Simulation summary

Experiment gives EuAgSeF (P4/nmm) a band gap of 2.11 eV (powder, diffuse reflectance spectroscopy). tetragonal EuAgSeF in P4/nmm was studied in PBEsol+SOC, where its computed band gap equals 0.00 eV. Within optB88-vdW, orthorhombic Ca4NPTe in Cmcm is found to have a computed band gap of 0.75 eV. hexagonal NiCu2Sn2 in P-6m2 was studied in AM05, where its computed band gap equals 0.00 eV. Within DD-RSH-CAM, tetragonal Ca3In2O6 in I4/mmm is found to have a computed band gap of 3.60 eV. Within HSE, monoclinic Al3BN2As2 in Cm is found to have a computed band gap of 0.52 eV. Within r2SCAN+D3(BJ), rhombohedral ordered In0.2Al0.8P in R3m (at 1.5 gigapascals) is found to have a computed band gap of 1.33 eV. Within LDA, trigonal ScInAlN3 in P3m1 (-1.5% axial strain in the [1-100] direction) is found to have a computed band gap of 1.54 eV. Within HISS, Sc3Hf2ZrIr6 in C2/m is found to have a computed band gap of 0.00 eV. rhombohedral BaZnO2 in R-3m (at 1 gigapascals) was studied in MGGAC, where its computed band gap equals 2.91 eV. Within optB88-vdW, monoclinic LuScCCl2 in P2/m is found to have a computed band gap of 0.76 eV. triclinic Ag2B2Se3S in P1 was studied in evGW0@PBEsol, where its computed band gap equals 2.26 eV. Measurements on unstrained AgInO2 (3-layer polytype, R-3m) find a band gap of 2.05 eV (powder, diffuse reflectance). delafossite AgInO2 in R-3m (+0.8% biaxial strain in the (11-20) plane) was studied in PBEsol+D3(BJ), where its computed band gap equals 0.17 eV. Within LDA, rhombohedral Cd2YAsO6 in R3 is found to have a computed band gap of 2.00 eV. Within LDA, monoclinic MgHg5S5Se in Cm is found to have a computed band gap of 0.00 eV. When unstrained CdSiAs2 (chalcopyrite, I-42d) is measured, the band gap is 1.55 eV. Within PBEsol+D3, chalcopyrite CdSiAs2 (+1.5% shear, axes [110] and [001]) is found to have a computed band gap of 0.73 eV. monoclinic CaGa2O4 in P2_1/m was studied in LDA, where its computed band gap equals 3.42 eV. orthorhombic Ba4Li3AgAs4 in Imm2 was studied in r2SCAN+rVV10, where its computed band gap equals 0.99 eV. Within HSE, tetragonal LuZr2NbO8 in I-4 is found to have a computed band gap of 4.95 eV. Within LAK, hexagonal CaPdO3 in P6_3mc is found to have a computed band gap of 2.12 eV. Within LDA, orthorhombic SnPbGeSi in I2_12_12_1 is found to have a computed band gap of 0.00 eV. tetragonal Ag2CuAsTe4 in I-4 was studied in mTASK, where its computed band gap equals 0.00 eV. Mn6Mo2W in Fmmm was studied in r²SCAN (remark: doubtful), where its computed band gap equals 0.00 eV. orthorhombic Sc4S3O4 in Amm2 was studied in HSE, where its computed band gap equals 2.65 eV. HgZn2Te3 in P3m1 was studied in r2SCAN+D4, where its computed band gap equals 0.64 eV. Within HSE, monoclinic Ba4S3O in C2/m (using the Ra4S3O cell parameters) is found to have a computed band gap of 2.98 eV. monoclinic Cd2MgSeTe2 in C2 was studied in HSE, where its computed band gap equals 1.12 eV. Sb4O2S2TeSe in Cm (-1% uniaxial strain along [010]) was studied in r2SCAN+D3(BJ), where its computed band gap equals 0.87 eV. Within r²SCAN, orthorhombic La2AlSi2 in Immm (using the La2InSi2 cell parameters) is found to have a computed band gap of 0.00 eV. Within r2SCAN+rVV10, tetragonal ScTi2Co3 in P4/mmm is found to have a computed band gap of 0.00 eV. Within HSE, tetragonal MgGa2SiN4 in I-42m is found to have a computed band gap of 4.19 eV. Within HISS, monoclinic WTlOBr4 in C2/m is found to have a computed band gap of 0.00 eV. Within GGA-PBEsol, orthorhombic SrCaPt2Ga in Imm2 ((010) in-plane biaxial strain of -1.5%) is found to have a computed band gap of 0.00 eV.